Crystal & Space group & Case & Theory & Result & experimental value \\
\hline
Ba2Cu19Li9 & P-3m1, trigonal & - & r2SCAN+rVV10 & volume per atom 17.2 Å^3/atom & - \\
Ba8HfIr4Ta3O24 & Pm-3m & - & DFT (r2SCAN) & shear modulus of elasticity 97 GPa; E 248 GPa & - \\
BeCdTe2 (201) & P41212, tetragonal & - & r2SCAN+rVV10 & surface energy σ 0.36 J/m2 & - \\
La6MgAl3AsSe13 & P3 & neutral Se vacancy, Se-rich & DFT (r2SCAN) & energy of formation 3.62 eV & - \\
Al4S20Sn3Ta3 & P1, triclinic & - & DFT (r2SCAN) & volume per atom 23.5 Å^3/atom & - \\
NTa & P-6m2, hexagonal & - & DFT (r2SCAN) & volume per atom 11.0 Å^3/atom & NTa (P6/mmm): volume 11.28 Å³/atom (diffraction) \\
Al4As10Cs3Ga9 & Pm-3, cubic & - & r2SCAN+rVV10 & bulk elastic modulus 56 GPa & - \\
Cu2BeGeS4 & I-4 & - & hybrid DFT (HSE06) & computed min. direct gap 2.33 eV & - \\
rock-salt CoO & - & - & DFT (r2SCAN) & largest local moment 2.51 Bohr magnetons; magnetization 0.00 T & ordered moment 3.8 μB (rock salt, for Co) \\
BiRh3Te2 (310) & Cmcm, orthorhombic & - & r2SCAN+rVV10 & surface energy σ 0.85 J/m2 & - \\
LaMgBePN4 & P1 & - & hybrid DFT (HSE06) & computed E_g (with SOC) 3.72 eV; energy relative to competing phases 33 meV per atom & - \\
Hg2Zn3Sn5P10 & Fdd2 & - & r2SCAN+rVV10 & hydrogenic donor binding energy 4.3 meV; effective donor Bohr radius a_D 114.8 angstrom; static dielectric constant for point-charge screening 14.7 & - \\
Al2DyLaO6 & R32, rhombohedral & - & DFT (r2SCAN) & D_calc 7.13 g/cm^3; energy relative to competing phases 34 meV per atom & - \\
Li2Se4SiZn & I-42m, tetragonal & - & r2SCAN+rVV10 & volume per atom 22.1 Å^3/atom & - \\
LuO6Sc3 & Ia-3, cubic & - & hybrid DFT (HSE06) & formation energy -3.70 eV atom⁻¹ & - \\
B3NaO5 & Pna21, orthorhombic & - & r2SCAN+rVV10 & D_calc 2.61 g/cm^3; energy relative to competing phases -1 meV per atom; energy of cohesion 6.39 eV atom⁻¹ & (Na2O)0.25(B2O3)0.75 (alloy, amorphous): density 2.266 g/cm³ (annealed glass, batch composition, Archimedes in kerosene) \\
AgCsF6Ge & F-43m, cubic & - & hybrid DFT (HSE06) & net spin moment 0.00 μB/atom & - \\
Pr2S2Se & I-42d, tetragonal & - & r2SCAN+rVV10 & volume per atom 25.1 Å^3/atom & - \\
B3C3Sc & P-62m, hexagonal & - & DFT (r2SCAN) & volume per atom 10.2 Å^3/atom & - \\
MoO3 & Ama2 & (010) surface & DFT (r2SCAN) & surface energy σ 0.09 J/m2 & - \\
As2SSeSi4Zr4 & P4/nmm, tetragonal & - & DFT (r2SCAN) & D_calc 5.68 g/cm^3; energy relative to competing phases 26 meV per atom; energy of cohesion 5.45 eV atom⁻¹; density of states at the Fermi level 0.22 per eV per atom & - \\
Ru4Pt3 & Pnma & - & DFT (r2SCAN) & shear modulus of elasticity 116 GPa; E 308 GPa & - \\
Ag2GeO3 & Pbcm, orthorhombic & - & DFT (r2SCAN) & shear modulus of elasticity 20 GPa; E 54 GPa & - \\
Pd40Sc7SiSn8 & I4/mmm, tetragonal & - & DFT (r2SCAN) & shear modulus of elasticity 53 GPa; E 142 GPa & - \\
SrSc4O6 & Cmcm & - & DFT (r2SCAN) & volume per atom 12.1 Å^3/atom & - \\
Ba5Ga2 & Ibam & - & r2SCAN+rVV10 & net spin moment 0.00 μB/atom & - \\
GdZr6ReO16 & I422 & - & DFT (r2SCAN) & D_calc 7.06 g/cm^3; energy of cohesion 7.15 eV atom⁻¹ & - \\
CsGa4O(OH)3F8 & Cm & gap: G0W0, wavelength: 589, thickness: 500 & r2SCAN with independent particles and G0W0's gap, at long wavelengths & long-wavelength refractive index (IPA) 1.45; independent-particle birefringence Δn in the long-wavelength limit 0.016 & - \\
N32Nb3Ta3Ti26 & R32, rhombohedral & - & DFT (r2SCAN) & volume per atom 9.7 Å^3/atom & - \\
NbO & Pm-3m, cubic & - & DFT (r2SCAN) & volume per atom 12.5 Å^3/atom & volume 12.44 Å³/atom (diffraction) \\
IOSc & Pmmn, orthorhombic & - & rev-vdW-DF2 & volume per atom 23.0 Å^3/atom & - \\
AlGeLaO6Sr (001) & P4/nmm, tetragonal & - & DFT (r2SCAN) & surface energy σ 1.35 J/m2 & - \\